Q: What does PBEsol give for orthorhombic FeCoNi₂B₂ (space group Fmm2, no. 42) (+1.2% uniaxial strain along [010])?
A: The V/N is 9 A^3/atom.

Task: estimate the PBE result for orthorhombic Cd₃AsBi (space group Cmme, no. 67).
Answer: a 8.262 Å, lattice parameter b 10.35 Å, c-axis length 6.982 Å, density 6.912 g/cm³ and average nearest-neighbor distance 2.830 Å

Q: What does PBEsol give for ScNi6AsP3 (space group P-6m2) (-1.2% uniaxial strain along [0001])?
A: The electronic DOS in a window of about ±0.4 eV centered on the Fermi energy is 0.563 states/eV per atom.

Task: estimate the HSEsol result for rhombohedral Mn₂NBr (space group R3̄m, no. 166) (remark: not the ground state).
Answer: largest atomic spin magnetic moment 3.843 Bohr magnetons

Q: What does PBE give for orthorhombic TiSiO₄ (titanium orthosilicate) (space group Pmc2₁, no. 26)?
A: The density is 1.985 g/cm³, the average nearest-neighbor distance is 1.689 Å, the a is 5.659 Å and the lattice parameter b is 7.750 Å.

Q: What does WC give for orthorhombic Ga₃PSb₂ (space group Imm2, no. 44) (-2.4% biaxial strain in the (010) plane)?
A: The V/N is 25 A^3/atom.

Task: estimate the PBE+D3(BJ) result for monoclinic ordered MoSe₁.₂₅Te₀.₇₅ (space group Pm, no. 6) (-1.5% biaxial strain in the (001) plane, other dimensions held).
Answer: lowest optical phonon frequency at Γ (imaginary shown as negative) 31.42 cm⁻¹

Task: estimate the PBEsol result for rhombohedral Ba₃Au₂ (space group R3̄, no. 148) (at 1 GPa).
Answer: V/N 35 A^3/atom

Task: estimate the PBE result for ZrTiO4 (space group I-4m2) (-1% biaxial strain in the (001) plane).
Answer: lowest optical phonon frequency at Γ (imaginary shown as negative) -128.7 cm⁻¹ and ε∞ (isotropic average) 5.564

Task: estimate the PBEsol result for tetragonal Sr₂NbTiO₆ (space group I4/m, no. 87).
Answer: V/N 12 A^3/atom

Q: What does PBEsol give for PdNiGeSi (space group Pmc21)?
A: The V/N is 14 A^3/atom.

Q: What does PBE give for trigonal ZrTaC₂ (space group P3m1, no. 156)?
A: The electronic DOS in a window of about ±0.4 eV centered on the Fermi energy is 0.268 states/eV per atom and the energy difference ΔE with respect to the P3̄m1 ordered configuration is -24.70 meV/atom.

Task: estimate the PBEsol result for D03 Fe₃Ga.
Answer: net magnetic moment μ 1.5 μB/atom

Q: What does PBE+D3(BJ) give for trigonal TiSeS (space group P3̄m1, no. 164) (+1.6% uniaxial strain along [11-20], other dimensions held)?
A: The electronic DOS in a window of about ±0.2 eV centered on the Fermi energy is 0.270 states/eV per atom, the E_strained − E_unstrained is 1.856 meV/atom and the uniaxial stress (+ tensile, − compressive) is 2.071 GPa.

Q: What does GFN1-xTB (tight binding) give for gamma-silicon nitride (space group Fd3̄m, no. 227) (+0.8% biaxial strain in the (001) plane)?
A: The E_strained − E_unstrained is 1.830 meV/atom and the ⟨σ∥⟩ (tension positive) is 4.009 GPa.

Task: estimate the PBE result for cubic K₆CdCl₈ (space group Fm3̄m, no. 225).
Answer: V/N 33 A^3/atom

Q: What does r2SCAN give for orthorhombic Ti₂ZrO₆ (space group Immm, no. 71) (on the lattice of Hf2ZrO6) (remark: doubtful)?
A: The conduction-band effective mass is 1.94 m_0.

Q: What does PBE give for tetragonal HfVO₄ (space group I4̄m2, no. 119)?
A: The electronic DOS in a window of about ±0.2 eV centered on the Fermi energy is 0.565 states/eV per atom, the DOS spin polarization near EF is 97.57 % and the largest atomic spin magnetic moment is 1.014 Bohr magnetons.

Q: What does r2SCAN give for CdIn2Te4 (space group Fmm2)?
A: The density is 5.589 g/cm³ and the average nearest-neighbor distance is 2.827 Å.
When CdIn2Te4 (defect chalcopyrite, I-4) is measured, the density is 5.9 g/cm³.

Task: estimate the LDA result for triclinic ordered BeI₁.₂₅Br₀.₇₅ (space group P1, no. 1) (at 1.5 GPa).
Answer: conduction-band effective mass 0.42 m_0

Task: estimate the PBEsol+U result for rhombohedral Mg₄MnO₅ (space group R3̄m, no. 166) (-1.6% uniaxial strain along [0001]).
Answer: net magnetic moment μ 0.5 μB/atom

Task: estimate the PBE+D3(BJ) result for hexagonal Cs₂Zn₃N₂Se (space group P6/mmm, no. 191).
Answer: calculated E_gap 0.3 eV

Task: estimate the PBEsol+U result for Bi2TiAlO6 (space group P4/mmm).
Answer: V/N 11 A^3/atom

Task: estimate the PBEsol result for monoclinic Y₂HfZrO₇ (space group Cm, no. 8).
Answer: average Zr-site bond length (4 nearest neighbors) 1.978 Å

Task: estimate the MACE-MPA-0 (machine-learned potential) result for half-Heusler HfCoBi.
Answer: formation energy -0.3 eV atom⁻¹

Task: estimate the PET-OMat-S (machine-learned potential) result for Co2PI (space group P-6m2).
Answer: GH 21.32 GPa, Young's modulus (Voigt–Reuss–Hill average) 59.67 GPa, elastic stiffness c11 156.9 GPa, elastic stiffness c12 58.84 GPa, elastic stiffness c13 74.20 GPa and elastic stiffness c33 165.8 GPa

Task: estimate the PBE result for B2 AlRh (space group Pm-3m) (on the lattice of FeRh).
Answer: ⟨vF⟩ 4.826 10⁵ m/s, GH 88.57 GPa, Young's modulus (Voigt–Reuss–Hill average) 229.9 GPa, elastic stiffness c11 279.9 GPa, elastic stiffness c12 144.7 GPa and elastic stiffness c44 106.1 GPa

Task: estimate the PBE result for VN (space group P63/mmc).
Answer: lowest optical phonon frequency at Γ (imaginary shown as negative) 242.9 cm⁻¹

Task: estimate the PET-OMAD-S (machine-learned potential) result for 4H-germanium (+2% biaxial strain in the (0001) plane).
Answer: E_strained − E_unstrained 7.549 meV/atom and ⟨σ∥⟩ (tension positive) 2.587 GPa

Q: What does GW (G0W0@PBE) give for YTaO4 (space group P-4m2) (at 6 GPa)?
A: The calculated minimum direct band gap is 4.082 eV.
Experiment gives YTaO4 (C2/c) at ambient pressure an optical gap of 5.0 eV (single crystal, absorption edge from Tauc plots of polarized transmittance).

Task: estimate the PBE+D3 result for trigonal ordered CdS₀.₅Te₀.₅ (space group P3m1, no. 156).
Answer: elastic stiffness c44 8.04 GPa, Poisson's ratio (Voigt–Reuss–Hill average) 0.390, longitudinal wave speed cL in a polycrystal 3.371 km s⁻¹, transverse acoustic velocity vT in polycrystalline form 1.432 km s⁻¹ and θD^el 154.7 K

Task: estimate the LDA result for rhombohedral BiSbSeTe₂ (space group R3m, no. 160).
Answer: lowest optical phonon frequency at Γ (imaginary shown as negative) 47.48 cm⁻¹